Crystal; Space group; Method; Average volume per atom [Å³/atom]; experiment
K2Co3S4; Fmmm; r2SCAN meta-GGA; 20.5; -
Tl8TeCl6; #148; r2SCAN+rVV10; 32.6; -
La4C5Cl2; C2/m; r2SCAN meta-GGA; 20.8; -
K2AgAuCl6; #12; r2SCAN+rVV10; 26.6; -
CsThMo2O8Cl; P21/c; r2SCAN meta-GGA; 19.4; volume = 18.84 Å³/atom (100 K, diffraction)
TaFe2Al5; #139; r2SCAN meta-GGA; 14.1; -
MgRhCu2; P4/mmm; r2SCAN meta-GGA; 13.2; -
C8H8CuN10O4; #14; r2SCAN+rVV10; 10.1; -
K2MnInCl6; #2; r2SCAN+U+rVV10; 27.2; -
Ti5Au6Al; #71; r2SCAN meta-GGA; 16.9; -
CuCr3O8; C2/m; r2SCAN+U; 11.9; -
FrAuH2; #166; r2SCAN+rVV10; 23.1; -
LiTlNbCl6; #163; r2SCAN+rVV10; 27.0; -
Zr4Rh3Ir; #139; r2SCAN meta-GGA; 17.7; -
Cs4RbCl5; #139; r2SCAN+rVV10; 40.3; -
Zr2Se2BrCl; #25; r2SCAN+rVV10; 24.9; -
SrTiO3; #148; r2SCAN meta-GGA; 13.2; SrTiO3 (Pm-3m): volume = 11.91 Å³/atom (diffraction)
TiCuP; #62; r2SCAN meta-GGA; 13.0; -
BaYAgS3; P21/m; r2SCAN+rVV10; 24.9; -
Tl2CuGeBr5; #36; r2SCAN+rVV10; 28.9; -
KBa2UO5; #71; r2SCAN+U; 19.7; -
HfZrNiIr; #216; r2SCAN meta-GGA; 16.9; -
VFe2Rh; #123; r2SCAN meta-GGA; 12.8; -
Cs2NpSe3; #12; r2SCAN+rVV10; 36.0; -